PBE+SOC gives Al2TiTa in P4/mmm (superlattice with 2/2 periodicity) a calculated electronic band gap of 0.00 eV.
GGA-PBEsol gives delafossite CuAlO2 in R-3m (at 12 GPa) a lowest zone-centre optic mode frequency (negative when imaginary) of 144.6 1/cm, an average ε∞ of 5.817, an orientation-averaged phonon thermal conductivity at 300 K of 87.43 W m-1 K-1, a lattice thermal conductivity perpendicular to the c axis at 300 K of 84.66 W m-1 K-1, a lattice thermal conductivity κL along c at 300 K of 92.96 W m-1 K-1 and an average κL at 300 K (isotopically pure) of 89.01 W m-1 K-1. Experimentally, CuAlO2 (R-3m) at ambient pressure has an electronic permittivity of 5.1 (single crystal, in the basal plane, fit to refractive-index dispersion from interference fringes). Experimentally, CuAlO2 (delafossite, R-3m) at ambient pressure has a thermal conductivity of 3.5 W/(m K) (298 K, bulk material) and a thermal conductivity of 3.5 W/(m K) (298 K).
GGA-PBE predicts that InY2N3 in P-3m1 has an elastic stiffness c33 of 295.8 GPa, an elastic stiffness c44 of 71.87 GPa, a polycrystalline Poisson's ratio ν (Hill average) of 0.268, an aggregate compressional wave velocity VP of 6.455 km/s, an isotropic aggregate VS of 3.636 km/s and a Debye characteristic temperature from elastic data of 498.1 K.
GGA-PBE gives Nb2TaTi in P4mm an average DOS within approximately ±0.2 eV of the Fermi level of 1.662 states/eV per atom and an average Fermi velocity of 3.871 10⁵ m/s.